We ran r2SCAN on Ag2InScO4 (#164) (remark: doubtful) and found that its hole mass (harmonic mean over directions) is 0.775 m_e.
We ran PBEsol on Cs2Na3LiSbAs (#6) and found that its hole mass (harmonic mean over directions) is 0.824 m_e, its shear modulus (Hill average) is 7.01 GPa, its Young's modulus (Hill average) is 18.04 GPa, its Poisson's ratio (Hill average) is 0.287 and its longitudinal speed of sound in a polycrystal is 2.666 km/s.
We ran PBEsol on Rb3NbO4 (#44) (remark: doubtful) and found that its hole mass (harmonic mean over directions) is 3.925 m_e.
When NaAgPbCdCl6 (#146) is calculated with PBEsol+D3(BJ) (remark: doubtful), the hole mass (harmonic mean over directions) is 4.680 m_e.
When GaAlTeSSe (#1) is calculated with r2SCAN, the hole mass (harmonic mean over directions) is 0.831 m_e, the highest zone-centre vibration of the computed cell is 476.2 cm⁻¹ and the energy of mixing from GaAlS2Se and GaAlTe2Se in the Cm structure is 12.70 meV/atom.
We ran MGGAC on SrAgSCl (P4/nmm) and found that its hole mass (harmonic mean over directions) is 1.205 m_e.
We ran r2SCAN on In2Al2AsSb3 (#115) and found that its hole mass (harmonic mean over directions) is 0.130 m_e.
We ran HLE16 on Ca2Nb2O7 (#12) (remark: doubtful) and found that its hole mass (harmonic mean over directions) is 2.960 m_e.
When LaLu5WO12 (P1) is calculated with r2SCAN (remark: doubtful), the hole mass (harmonic mean over directions) is 2.458 m_e.
When Sr2TaNO3 (#63) is calculated with r2SCAN (remark: doubtful), the hole mass (harmonic mean over directions) is 0.497 m_e.
When La2ZnO4 (I4/mmm) is calculated with BEEF-vdW, the hole mass (harmonic mean over directions) is 0.775 m_e, the shear modulus (Hill average) is 51.82 GPa, the Young's modulus (Hill average) is 135.7 GPa, the elastic constant C11 is 199.4 GPa and the elastic constant C12 is 144.9 GPa.
We ran LDA on Cd5SSe4 (#160) and found that its hole mass (harmonic mean over directions) is 0.167 m_e, its shear modulus (Hill average) is 15.98 GPa, its Young's modulus (Hill average) is 44.17 GPa, its elastic constant C11 is 88.82 GPa and its elastic constant C12 is 51.30 GPa.
We ran PBEsol+D3(BJ) on Be2C3 (#58) (remark: doubtful) and found that its hole mass (harmonic mean over directions) is 0.915 m_e.
When Fr2Cs2CuBr3 (#65) is calculated with PBEsol, the hole mass (harmonic mean over directions) is 1.500 m_e, the shear modulus (Hill average) is 5.03 GPa, the Young's modulus (Hill average) is 13.07 GPa, the highest zone-centre vibration of the computed cell is 81.51 cm⁻¹, the energy of mixing from Fr4CuBr3 and Cs4CuBr3 in the Cmmm structure is -0.741 meV/atom and the Poisson's ratio (Hill average) is 0.299.
We ran r2SCAN+D3(BJ) on ZrSn2S2Se4 (#156) and found that its hole mass (harmonic mean over directions) is 0.617 m_e.
We ran LDA on ScAl4P5 (#82) (remark: doubtful) and found that its hole mass (harmonic mean over directions) is 0.736 m_e.
We ran PBEsol on Sn2Cd3STe4 (#160) (remark: doubtful: the gap is so narrow that the bands may be inverted) and found that its hole mass (harmonic mean over directions) is 0.488 m_e.
When Rb2AsOF5 (#107) is calculated with SCAN (remark: doubtful), the hole mass (harmonic mean over directions) is 4.156 m_e.
As measured, ZnP2 (P21/c) has a hole mass of 4.27 m_e (along a, exciton reflectivity and transmission spectra). As measured, ZnP2 (P43212) has a shear modulus of 39.3 GPa (by ultrasound, on a single crystal). When ZnP2 (Pna21) is calculated with PBEsol, the hole mass (harmonic mean over directions) is 0.385 m_e, the shear modulus (Hill average) is 44.85 GPa, the Young's modulus (Hill average) is 112.8 GPa, the Poisson's ratio (Hill average) is 0.258 and the longitudinal speed of sound in a polycrystal is 6.140 km/s.
We ran PBEsol on Li2InO2F (P-3m1) (remark: doubtful) and found that its hole mass (harmonic mean over directions) is 1.241 m_e.
We ran rVV10 on Na2ScO6Cl (R-3) and found that its hole mass (harmonic mean over directions) is 3.685 m_e, its shear modulus (Hill average) is 71.49 GPa, its Young's modulus (Hill average) is 179.4 GPa, its elastic constant C11 is 229.2 GPa and its elastic constant C12 is 74.38 GPa.
When PbCd2ZnSe4 (Pm) is calculated with BEEF-vdW, the hole mass (harmonic mean over directions) is 0.777 m_e.
When ZrRuTe (#216) is calculated with PBEsol, the hole mass (harmonic mean over directions) is 0.727 m_e, the shear modulus (Hill average) is 67.19 GPa, the Young's modulus (Hill average) is 176.3 GPa, the elastic constant C11 is 251.2 GPa and the elastic constant C12 is 109.3 GPa.
We ran mBJ on InAsO4 (#63) and found that its hole mass (harmonic mean over directions) is 2.101 m_e.